rhombohedral Zr<sub>4</sub>HfCN<sub>4</sub> [R3m, No. 160], -3% (0001) biaxial strain
functional: GGA-PBE
atomic volume: 11.8 A^3/atom

rhombohedral ZnHg<sub>4</sub>Se<sub>5</sub> [R3m, No. 160], -1% (0001) biaxial strain
functional: BLYP
atomic volume: 29.7 A^3/atom

B2 NiAl [Pm-3m], -0.8% biaxial strain in the (110) plane
functional: GGA-PBEsol
atomic volume: 11.6 A^3/atom
lab value: unstrained NiAl (Pm-3m): volume = 11.96 Å³/atom (diffraction)

trigonal PtCs<sub>2</sub>C<sub>2</sub> [P-3m1, No. 164], [0001] axis strained uniaxially by +1.5%
functional: PET-OMat-S (machine-learned potential)
atomic volume: 30.5 A^3/atom
lab value: unstrained PtCs2C2 (P-3m1): volume = 28.71 Å³/atom (diffraction)

tetragonal Cu<sub>2</sub>Ca<sub>3</sub>O<sub>4</sub>Cl<sub>2</sub> [I4/mmm, No. 139], [001] axis strained uniaxially by -2.4%
functional: GGA-PBE
atomic volume: 14.7 A^3/atom

tetragonal Mo<sub>2</sub>Ti [I4/mmm, No. 139]
functional: PET-OMAD-S (machine-learned potential)
atomic volume: 15.3 A^3/atom

monoclinic HfGeSi [C2/c, No. 15]
functional: GGA-PBEsol
atomic volume: 16.5 A^3/atom

monoclinic Ir<sub>2</sub>CoHfSi<sub>4</sub> [Pm, No. 6]
functional: GGA-PBE
atomic volume: 14.6 A^3/atom

27R-SiC [R3m, No. 160], [1-100] axis strained uniaxially by -0.8%
functional: GGA-PBEsol
atomic volume: 10.3 A^3/atom
lab value: unstrained SiC (27-layer polytype, R3m): volume = 10.34 Å³/atom (diffraction)

HfZrTi2Ge4Si4 [C222]
functional: CHGNet 0.3.0 (machine-learned potential)
atomic volume: 16.6 A^3/atom

orthorhombic SbTe<sub>2</sub>I [Pmma, No. 51]
functional: WC
atomic volume: 35.1 A^3/atom

orthorhombic ordered PbS<sub>0.25</sub>Se<sub>0.25</sub>Te<sub>0.5</sub> [Fmmm]
functional: PET-OMat-S (machine-learned potential)
atomic volume: 31.9 A^3/atom